crystal & space group & system & theory & remark & result & experiment \\
\hline
LuAlH$_6$ & R$\bar{3}$m, no. 166 & at 8 GPa & DD-r2SCANH & - & theoretical direct band gap 4.008 eV & - \\
γ-TiAl & P4/mmm, no. 123 & - & LDA & - & DOS near E$_F$ (about ±0.2 eV) 0.949 states/eV per atom; average v$_F$ 3.538 10⁵ m/s & - \\
Cs$_2$Mg$_2$Zn$_6$As$_3$P$_3$ & Fmm2, no. 42 & Fmm2 ordered phase, 57% dissimilar pairs & PET-OMat-S (machine-learned potential) & - & Hill shear modulus 18.57 GPa; Young's modulus E in the Hill approximation 46.55 GPa; configurational energy relative to the ordered C2 structure containing 73% unlike pairs -7.682 meV/atom; Hill-averaged Poisson ratio 0.254; polycrystalline longitudinal sound velocity 3.559 km s⁻¹; shear sound speed (polycrystalline) 2.045 km s⁻¹ & - \\
KBaAs & F$\bar{4}$3m, no. 216 & lattice fixed to that of KBaSb & HSE06 & - & incompressibility 11 GPa & - \\
Au$_3$Ni$_4$In$_2$ & C2/m, no. 12 & under biaxial strain of -1% in the (001) plane & HSE03+SOC & - & theoretical band gap 0.00 eV & - \\
Cs$_2$SnCl$_2$At$_2$ & I4/mmm, no. 139 & - & r²SCAN & - & formation enthalpy -1.59 eV atom⁻¹ & - \\
CrIr$_3$ & P6$_3$/mmc, no. 194 & uniaxial strain ∥ [0001]: +1.5% & r²SCAN & - & DOS near E$_F$ (about ±0.2 eV) 0.703 states/eV per atom; spin polarization ratio near the Fermi energy 37.98 %; maximum local spin moment 2.081 Bohr magnetons & - \\
ScAuAl & P$\bar{6}$2c, no. 190 & under biaxial strain of -1.6% in the (10$\bar{1}$0) plane & PBEsol & doubtful: the k-mesh, or the interpolation on it, may be too coarse & c 7.318 Å; shortest center-to-vertex distance in the Sc coordination polyhedron 2.789 Å; maximum distance from Sc to its first-shell neighbors 3.193 Å & unstrained ScAuAl (P-62c): a = 7.229, c = 7.242 Å (single crystal, 295 K, single-crystal X-ray diffraction) \\
Fe$_4$Ni$_5$ & I4/mmm, no. 139 & - & PBEsol & - & DOS near E$_F$ (about ±0.2 eV) 1.060 states/eV per atom; spin polarization ratio near the Fermi energy -68.09 %; maximum local spin moment 2.643 Bohr magnetons & - \\
C$_6$H$_2$B$_2$Cl$_2$O$_4$ & P$\bar{1}$, no. 2 & at 1 GPa & TASK & doubtful & hole effective mass (harmonic mean over directions) 1.828 m_0 & - \\
Ag$_2$TcFCl$_5$ & I4mm, no. 107 & lattice fixed to that of K$_2$TcFCl$_5$ & PBEsol & - & DOS near E$_F$ (about ±0.2 eV) 1.045 states/eV per atom & - \\
Ca$_2$HfO$_4$ & I4/mmm, no. 139 & - & HSE06 & - & theoretical band gap 5.06 eV & - \\